Task: estimate the r²SCAN+rVV10 result for Sc2GeN(11-20) surface [No. 194] (d_slab = 8.0 Å).
Answer: surface energy γ 1.83 J/m^2

Q: What does hybrid DFT (HSE06) give for an In atom occupying a Cd lattice site (In_Cd) (site 1 of 2) in Cd2Zn2Se3Te [No. 160] (1/8 substitution)?
A: The computed largest energy gap near the Fermi level is 0.946 eV and the computed E_LUMO − E_HOMO is 0.000 eV.

Q: What does optB88-vdW give for a neutral vacancy on the Pt sublattice (V_Pt) (site 2 of 3) in Ca2Pt4CuGe3 [No. 115] (30-atom supercell)?
A: The electronic DOS in a window of about ±0.4 eV centered on the Fermi energy is 0.449 states/eV per atom.

Task: estimate the MACE-MPA-0 (machine-learned potential) result for BaMnRhP2(1 0 0) surface [No. 119] (d_slab = 3.9 Å).
Answer: surface energy γ 1.02 J/m^2

Task: estimate the HSE12s result for YTiPd6 [No. 25].
Answer: mean atomic volume 16.1 Å3/atom

Task: estimate the DFT-PBEsol result for Sr2NiBiO6 [No. 139].
Answer: mean atomic volume 12.7 Å3/atom

Q: What does DFT-PBEsol give for MgNiP [No. 129]?
A: The electronic DOS in a window of about ±0.2 eV centered on the Fermi energy is 0.507 states/eV per atom, the Voigt–Reuss–Hill shear modulus is 59.54 GPa, the E_VRH is 152.2 GPa, the elastic stiffness c11 is 191.5 GPa, the elastic stiffness c12 is 61.22 GPa and the elastic stiffness c13 is 81.36 GPa.

Task: estimate the rSCAN result for rhombohedral Cr2Se3.
Answer: electronic DOS in a window of about ±0.4 eV centered on the Fermi energy 0.166 states/eV per atom, degree of spin polarisation around EF 87.67 % and largest local magnetic moment (spin contribution) 3.235 μ_B
Experimentally, it has an ordered moment of 2.6 μB (for Cr, 6.5 K, quoted from the magnetic structure study of Adachi et al.).

Task: estimate the HSEsol result for a neutral vacancy on the Cl sublattice (V_Cl) in Cs2HfF4Cl2 [No. 12] (36-atom supercell).
Answer: computed largest energy gap near the Fermi level 4.575 eV, computed E_LUMO − E_HOMO 1.724 eV and net spin magnetic moment per cell 1 μ_B

Q: What does r²SCAN+rVV10 give for SnSi4C3Ge2 [No. 44]?
A: The electronic DOS in a window of about ±0.2 eV centered on the Fermi energy is 0.145 states/eV per atom.

Q: What does DFT (r2SCAN) give for La2GaAl2Ge(11-20) surface [No. 187] (d_slab = 8.6 Å)?
A: The electronic DOS in a window of about ±0.2 eV centered on the Fermi energy is 0.686 states/eV per atom.

Q: What does OFR2 give for a Ta atom occupying a Ti lattice site (Ta_Ti) in TiNbCo4Al2 [No. 115] (1/4 substitution)?
A: The electronic DOS in a window of about ±0.4 eV centered on the Fermi energy is 0.842 states/eV per atom.

Q: What does SOGGA give for a Re atom occupying a Co lattice site (Re_Co) in TaCo2 [No. 227] (1/16 substitution)?
A: The electronic DOS in a window of about ±0.4 eV centered on the Fermi energy is 1.355 states/eV per atom, the degree of spin polarisation around EF is -7.20 % and the largest local magnetic moment (spin contribution) is 0.337 μ_B.

Task: estimate the DFT (r2SCAN) result for a Ni atom occupying a Cr lattice site (Ni_Cr) (site 1 of 3) in Cr3HfTi2N6 [No. 156] (1/12 substitution).
Answer: length of lattice vector a 3.034 Å, c-axis length 14.48 Å, average distance from the dopant site to its 6 nearest neighbors 2.144 Å and atomic volume change ΔΩ/Ω0 0.159 %

Task: estimate the r²SCAN+rVV10 result for PtNiSb4(1 1 0) surface [No. 10] (d_slab = 9.5 Å).
Answer: electronic DOS in a window of about ±0.2 eV centered on the Fermi energy 0.310 states/eV per atom

Task: estimate the r²SCAN+D3(BJ)+SOC result for a 2D sheet of AcFBrI [No. 160] (3-layer).
Answer: energy of cleavage 0.19 J/m^2

Q: What does DFT (r2SCAN) give for MnPd8(1 0 0) surface [No. 139] (d_slab = 8.2 Å)?
A: The electronic DOS in a window of about ±0.2 eV centered on the Fermi energy is 1.002 states/eV per atom, the degree of spin polarisation around EF is -30.94 % and the largest local magnetic moment (spin contribution) is 4.141 μ_B.

Q: What does hybrid DFT (HSE06) give for Fr4RbBr5 [Immm]?
A: The ΔEf is -1.89 eV atom⁻¹.

Q: What does mBEEF give for SrAuGa2Sn(1 0 0) surface [No. 44] (d_slab = 6.5 Å)?
A: The vacuum work function is 4.01 eV.

Q: What does DFT (r2SCAN) give for a Bi atom occupying a Pd lattice site (Bi_Pd) in Pd3In [No. 221] (1/24 substitution)?
A: The average distance from the dopant site to its 12 nearest neighbors is 2.910 Å and the atomic volume change ΔΩ/Ω0 is 2.159 %.

Q: What does PET-MAD-S 1.6 (machine-learned potential) give for Hf2Pt2GaBi(1 1 0) surface [No. 122] (d_slab = 4.5 Å)?
A: The surface energy γ is 1.56 J/m^2.

Task: estimate the PET-OMAD-S (machine-learned potential) result for a Bi atom occupying a Hg lattice site (Bi_Hg) in CdHgZn2Te4 [No. 8] (1/4 substitution).
Answer: substitution energy 0.83 eV

Task: estimate the vdW-DF-C09 result for Ru2RhNi2Al5 [No. 99] (remark: doubtful: it includes the strain energy of another functional's geometry).
Answer: ΔEf -0.71 eV atom⁻¹

Q: What does CAM-B3LYP give for SrZn2F6 [P-31m]?
A: The computed electronic band gap is 10.17 eV.